Computed values

formula  symmetry  case  theory  remark  V/N [Å³ per atom]  experiment
MoS6SnW  No. 8  -  r²SCAN+rVV10  -  19.8  -
InNi2Sc  No. 71  -  HISS  -  15.0  -
B2BaCaO6Sr  No. 8  -  r²SCAN+D4  -  13.1  -
FeI4Li  No. 82  -  PET-OMat-S (machine-learned potential)  not the ground state  43.3  -
S3SeSnTi  No. 6  2 GPa  r²SCAN+D3(BJ)  -  20.9  -
zinc-blende Sn0.5Ge0.5  -  -  DFT (LDA)  -  27.8  -
TaWIr6  P-6m2  -  r²SCAN+D3(BJ)  -  14.5  -
Ni2Si2Zr  No. 139  -  mBEEF  -  13.3  volume 13.61 Å³/atom (diffraction)
Ti3Te5Se  P31m  -  rVV10  -  27.2  -
Pt3Cu  I4/mmm  -  hybrid DFT (HSE06)  -  14.4  -
LiPt2Zn3Zr3  No. 189  -  PET-OMAD-S (machine-learned potential)  -  16.8  -
zirconium carbosulfide MAX phase  -  under biaxial strain of +3% in the (10-10) plane  DFT-PBEsol  -  15.7  unstrained Zr2CS (P63/mmc): volume 15.12 Å³/atom (diffraction)
R-Nb2O5  C2/m  -  DFT-PBEsol  -  13.9  volume 14.64 Å³/atom (diffraction)
Ag2GaO4Tl  No. 164  -  PET-MAD-S 1.6 (machine-learned potential)  -  13.9  -
C2GeTa4Zn  No. 187  -  PET-OMAD-S (machine-learned potential)  -  13.9  -
Ba3CdN2O  No. 123  -  hybrid DFT (HSE06)  -  23.1  -